Simulation summary

In experiments on NiSO4·H2O (C2/c), a = 6.829, b = 7.605, c = 7.463 Å (monoclinic kieserite type (alpha), single crystal, 293 K, C2/c setting, single-crystal XRD, on the paper's own axes). Within PBEsol, dwornikite (NiSO₄·H₂O) is found to have a cell length a of 6.647 angstrom, a lattice parameter b of 7.717 angstrom, a unit-cell edge length c of 7.365 angstrom and an angle β between lattice vectors a and c of 116.70 °.
As measured, AgInS2 (I-42d) has a = 5.828, c = 11.19 Å (chalcopyrite, 298 K, low-temperature form). tetragonal silver indium disulfide was studied in optB88-vdW, where its cell length a equals 5.927 angstrom and its unit-cell edge length c equals 11.409 angstrom.
Within r2SCAN+rVV10, monoclinic aluminium molybdate is found to have a heat of formation of -2.5 eV/atom.
As measured, Ga4Mn (Im-3m) has an ordered moment of 0.8 μB (cubic PtHg4 type, for Mn, 1.5 K, neutron powder diffraction). Ga₄Mn (space group Im3̄m, #229) was studied in BLYP, where its μ_spin(Mn) equals 1.31 μ_B.
Within r2SCANh, thenardite-type cadmium orthosilicate is found to have a theoretical lowest direct bandgap of 3.16 eV.
When NaClO3 (P213) is measured, the electronic permittivity is 2.26 (square of refractive index, labelled sodium D line). NaClO3 (space group P213) was studied in r2SCAN, where its ε∞ equals 2.32.
Within revTPSS, Heusler Ru2MnGa (space group Fm-3m) (remark: in its own antiferromagnetic order) is found to have a total magnetic moment per atom of 0.0 μB/atom.
When YAl2 (Fd-3m) is measured, the C11 is 171 GPa. Within RPBE, YAl2 (space group Fd-3m) is found to have an aggregate shear modulus of 58.7 GPa, an isotropic Young's modulus of 140 GPa, a Poisson coefficient ν in the isotropic approximation of 0.194, a stiffness matrix element C11 of 165 GPa, a stiffness matrix element C12 of 32.0 GPa and a stiffness matrix element C13 of 32.0 GPa.
Experimentally, GeLi2PbS4 (I-42m) has a band gap of 2.41 eV (tetragonal). Within G0W0@r2SCAN, GeLi₂PbS₄ (space group I4̄2m, #121) (on the r2SCAN structure) is found to have a theoretical band gap of 3.6 eV.
Within r2SCAN, CdCs₂Se₈Sn₃ (space group P2₁2₁2₁, #19) is found to have a heat of formation of -0.8 eV/atom.
Bi₂O₆Sr (space group P3̄1m, #162) was studied in r2SCAN0, where its heat of formation equals -1.4 eV/atom.
Experimentally, Co2GaV (Fm-3m) has a volume of 12.08 Å³/atom (diffraction). Within BEEF-vdW, Co₂GaV (space group Fm3̄m, #225) is found to have a volume of 12 Å3/atom.
Within r2SCAN+rVV10, tetragonal potassium azide is found to have a cohesive energy of 4.07 eV/atom.
In experiments on CeO2 (Fm-3m), the zone-centre TO phonon is 275 cm⁻¹ (F1u mode). Within AM05, ceria (CeO2) (space group Fm-3m) is found to have a zone-centre transverse optical phonon frequency of 271 cm^-1.
Experimentally, Ag3CuS2 (I41/amd) has a volume of 18.41 Å³/atom (diffraction). Within r2SCAN, jalpaite Ag₃CuS₂ is found to have a volume of 18 Å3/atom.
Within LC-ωPBE, K2CuGa3Se6 (space group C2/c) (on the r2SCAN+rVV10 structure) is found to have a theoretical lowest direct bandgap of 7.03 eV.
As measured, Bi4GeTe7 (P-3m1) has a formation enthalpy of -191 kJ/mol, or -0.165 eV/atom. Bi₄GeTe₇ (space group P3̄m1, #164) was studied in MS2, where its heat of formation equals -0.2 eV/atom.
Within PBE0, calcite-type FeBO3 (space group R-3c) is found to have a highest Γ-point phonon frequency including LO-TO splitting of 1396 cm^-1.
In the lab, TiSi2 (Fddd) shows a shear modulus of 116.9 GPa (single crystal, Hill average of Nakamura's measured elastic constants), a Young's modulus of 250 GPa and a Poisson's ratio of 0.24. Within PBE, C54 TiSi2 (space group Fddd) is found to have an aggregate shear modulus of 112 GPa, an isotropic Young's modulus of 266 GPa, a Poisson coefficient ν in the isotropic approximation of 0.188, a stiffness matrix element C11 of 311 GPa, a stiffness matrix element C12 of 27.8 GPa and a stiffness matrix element C13 of 83.7 GPa.
In the lab, ScIr (Pm-3m) shows a = 3.205 Å (CsCl type). Within r2SCAN+D4, B2 ScIr (space group Pm-3m) is found to have a cell length a of 3.201 angstrom.
When Al2O3 (R-3c) is measured, the formation enthalpy is -1669.8 kJ/mol (α, 298 K). Within r2SCAN+D4, α-aluminium oxide (space group R3̄c, #167) is found to have a heat of formation of -3.4 eV/atom.
Experimentally, CuAlS2 (I-42d) has a bulk modulus of 94 GPa (chalcopyrite). Within HSE06+D3, chalcopyrite CuAlS2 (space group I-42d) is found to have a bulk modulus B0 of 91 GPa.
vanadium aluminium carbide MAX phase was studied in rVV10, where its stiffness matrix element C33 equals 324 GPa, its stiffness matrix element C44 equals 149 GPa and its stiffness matrix element C66 equals 126 GPa.
Within PBE0, rock-salt CrN (space group Fm-3m) (remark: in its own antiferromagnetic order) is found to have a total magnetic moment per atom of 0.0 μB/atom.
Experimentally, CoSe2 (Pa-3) has a volume of 16.76 Å³/atom (diffraction). cubic cobalt diselenide was studied in revPBE+D3, where its volume equals 16 Å3/atom.
In experiments on CSTi2 (P63/mmc), a = 3.216, c = 11.22 Å (211 MAX phase). CSTi₂ MAX phase was studied in B3LYP, where its cell length a equals 3.222 angstrom and its unit-cell edge length c equals 11.284 angstrom.
Within r2SCANh, Ruddlesden-Popper distrontium titanate is found to have a highest Γ-point phonon frequency including LO-TO splitting of 737 cm^-1.
Experimentally, YPtSb (F-43m) has a = 6.538 Å (MgAgAs type). Within r2SCAN+rVV10, half-Heusler yttrium platinum antimonide is found to have a cell length a of 6.559 angstrom.
Experiment gives Cu3Sn (Cmcm) a = 5.521, b = 47.781, c = 4.334 Å (293 K, diffraction, on the paper's own axes). Within rVV10, epsilon-Cu3Sn (space group Cmcm) is found to have a cell length a of 5.602 angstrom, a lattice parameter b of 49.316 angstrom and a unit-cell edge length c of 4.325 angstrom.
Within MS2, B₆LaNi₁₂ (space group Cmc2₁, #36) is found to have a μ_spin(Ni) of 0.00 μ_B.
In experiments on Ge2Na2S6Zn (Cc), the band gap is 3.25 eV. Ge₂Na₂S₆Zn (space group Cc, #9) was studied in SCAN, where its theoretical band gap equals 2.6 eV.
Within PBE+D3, In₂Na₂S₆Si (space group Cc, #9) is found to have a cell length a of 12.099 angstrom, a lattice parameter b of 7.651 angstrom, a unit-cell edge length c of 12.177 angstrom and an angle β between lattice vectors a and c of 108.96 °.